Calculated properties

DFT (PBE) predicts that ordered Ba0.5Ca0.5AlGa3 [#21] has a calculated bandgap of 0.00 eV.

r²SCAN+rVV10 gives WSTe [#160] a calculated bandgap of 0.61 eV.

DFT (PBE) predicts that CoNi2Si4Ge2 [#44] has a calculated bandgap of 0.00 eV.

GLLB-SC gives the (010) surface of SnGeTe2 [Cm] (4.3 Å film) a calculated bandgap of 1.07 eV.

HSE03 gives BaBiO2Cl [#63] a calculated bandgap of 4.19 eV. Measurements on BaBiO2Cl (Cmcm) find a band gap of 3.71 eV (powder, UV-vis diffuse reflectance).

r²SCAN+D4 predicts that the (0001) surface of Ag2In3 [P-3m1] (5.8 Å film) has a calculated bandgap of 0.00 eV.

DFT (LDA) predicts that a sheet of 1T-tin diselenide [#164] (5 monolayers) has a calculated bandgap of 0.40 eV. In the lab, bulk SnSe2 (P-3m1) shows a band gap of 1.02 eV.

DFT (PBE) predicts that a sheet of ordered Hf0.75Zr0.25S0.25Se1.75 [#8] (2 monolayers) has a calculated bandgap of 0.44 eV.

PBE+D3(BJ) predicts that Hf3SnSe2S6 [#12] has a calculated bandgap of 0.00 eV.

DFT (r2SCAN) predicts that the (110) face of orthorhombic tridymite (silica) [#20] (4.3 Å thick) has a calculated bandgap of 6.27 eV. In experiments on bulk SiO2 (amorphous, fused silica), the band gap is 9.0 eV (298 K).

WC predicts that silver indium sulfide (AgInS2) [#33] has a calculated bandgap of 0.40 eV. Experiment gives AgInS2 (Pna21) a band gap of 1.98 eV (300 K, polarized electroreflectance).

PBEsol+D3(BJ) gives ordered Ga0.5Al0.5N [#156] a calculated bandgap of 2.73 eV.